Compound  Space group  Theory  Theoretical least direct gap [eV]  Theoretical band gap with spin-orbit coupling [eV]  Quasiparticle weight at valence top  Quasiparticle weight at conduction bottom  expt.
Fe2B2O5  P-1  GW (G₀W₀@r2SCAN)  2.90  2.90  0.64  0.66  band gap = 3.6 eV (absorption edge from diffuse reflectance)